crystal	symmetry	case	method	remark	result	observed
Cd5HgSSe5	R3	neutral Cd interstitial, 24-atom cell	HSE06	-	calculated largest eigenvalue gap in the neighborhood of the Fermi level 1.196 eV; calculated energy of the lowest unoccupied state relative to the highest occupied state 1.196 eV	-
Zr$_{4}$Ru	I4/m	(1 0 1) surface, 12.1-Å-thick slab	rev-vdW-DF2	-	density of states N(E) averaged over approximately E$_{F}$ ± 0.2 eV 1.124 states/eV per atom	-
Ga$_{2}$Te$_{5}$	P-1	-	rVV10	doubtful: it relaxed to a cell whose proportions differ from the given one's by over 8%	calculated energy gap 0.33 eV	Ga2Te5 (I4/m): smallest direct gap 1.36 eV (film, optical absorption corrected for scattering)
Mg$_{3}$PdIn	C2/m	(1 1 0) surface, 8.3-Å-thick slab	r2SCAN	doubtful	density of states N(E) averaged over approximately E$_{F}$ ± 0.2 eV 0.307 states/eV per atom	-
Zr$_{2}$TiFe$_{2}$Cu	I4/mmm	-	r2SCAN	-	density of states N(E) averaged over approximately E$_{F}$ ± 0.4 eV 0.707 states/eV per atom; energy relative to the composition-weighted average of Zr$_{3}$Fe$_{2}$Cu and Ti$_{3}$Fe$_{2}$Cu in their P4/mmm forms 39.73 meV/atom	-
ordered Fe$_{3}$Ga$_{0.5}$Al$_{0.5}$	P4/mmm	Ge at the Al position (GeAl), 1 out of 4	r2SCAN+rVV10	-	density of states N(E) averaged over approximately E$_{F}$ ± 0.4 eV 0.428 states/eV per atom; spin polarization around the Fermi energy -36.34 %; net spin magnetisation per cell 57.71 μB; maximum local spin moment 2.582 μB	-
MnFeGa	I4mm	Ni substituting for Fe, 20% Ni	PBEsol	-	density of states N(E) averaged over approximately E$_{F}$ ± 0.4 eV 0.870 states/eV per atom; spin polarization around the Fermi energy 16.99 %; net spin magnetisation per cell 3.335 μB; maximum local spin moment 1.066 μB	-
ordered TiIn$_{0.5}$Ga$_{0.5}$	P4/mmm	neutral O in an interstitial position (O$_{\mathrm{i}}$), 32-atom supercell	PBEsol	-	density of states N(E) averaged over approximately E$_{F}$ ± 0.4 eV 0.732 states/eV per atom	-
Mn$_{2}$Ga$_{2}$Sn	P-3m1	-	optPBE-vdW	-	volume 17.3 Å³ per atom	-
LiIrF6	R-3	(10-10) surface, 4.5 Å film	HSE06	-	total magnetic moment per atom 0.25 μB per atom	-
CdSbI	P2$_{1}$/m	-	r2SCAN+D3(BJ)	-	E$_{f}$ -0.47 eV atom⁻¹	-
ordered Al$_{1.5}$In$_{0.5}$O$_{3}$	Cm	-	MACE-MPA-0 (machine-learned potential)	-	E$_{f}$ -2.74 eV atom⁻¹	-
In$_{2}$GaAl$_{2}$B$_{3}$P$_{8}$	P222	-	LDA	doubtful: it includes the strain energy of another functional's geometry	E$_{f}$ -0.16 eV atom⁻¹	-
Ni$_{5}$AuSn$_{2}$	Ama2	neutral Sn-on-Au antisite (SnAu), 48-atom supercell	r2SCAN	-	average outward relaxation of the first-neighbor shell around the defect 0.010 angstrom; largest displacement magnitude among host-lattice atoms 0.162 angstrom	-
SrIrRh$_{2}$Ga$_{4}$	R-3m	-	r2SCAN	-	density of states N(E) averaged over approximately E$_{F}$ ± 0.4 eV 0.376 states/eV per atom	-
A15 Nb$_{3}$Ir	-	As at the Ir position (AsIr), 1 out of 8	HSE06	-	density of states N(E) averaged over approximately E$_{F}$ ± 0.4 eV 0.501 states/eV per atom	-